Simulation summary

TiZn in Cmmm by TM → cell volume per atom 15.0 A^3/atom
Hf-Sn compound Hf3Sn in #223 by optB88-vdW → cell volume per atom 21.6 A^3/atom
Al5AsN4 in #119 by HSE → cell volume per atom 12.2 A^3/atom
rhombohedral Bi in R-3m by HSE → cell volume per atom 36.0 A^3/atom; vs experiment: volume = 35.39 Å³/atom (diffraction)
anatase HfO2 in I41/amd by GGA-PBEsol → cell volume per atom 13.8 A^3/atom; vs experiment: HfO2 (P21/c): volume = 11.53 Å³/atom (diffraction)
platinum antimonide Pt7Sb in #225 by HSE → cell volume per atom 15.7 A^3/atom
lithium strontium phosphide Li4SrP2 in #166 by GGA-PBEsol → cell volume per atom 17.3 A^3/atom
Zr2S3Te in P3m1, +0.5% biaxial strain in the (0001) plane by rVV10 → cell volume per atom 25.2 A^3/atom
Cd2HfSnO6 in R3 by MACE-MPA-0 (machine-learned potential) → cell volume per atom 12.9 A^3/atom
zirconium titanium tantalum germanide ZrTi2TaGe2 in #99 by AM05 → cell volume per atom 16.6 A^3/atom
HfTiO4 in I41md by PET-OMat-S+D3(BJ) (machine-learned potential) → cell volume per atom 11.5 A^3/atom
Sc2MnAuC in P4/mmm, at 2 GPa by optPBE-vdW (remark: not the ground state; doubtful) → cell volume per atom 15.6 A^3/atom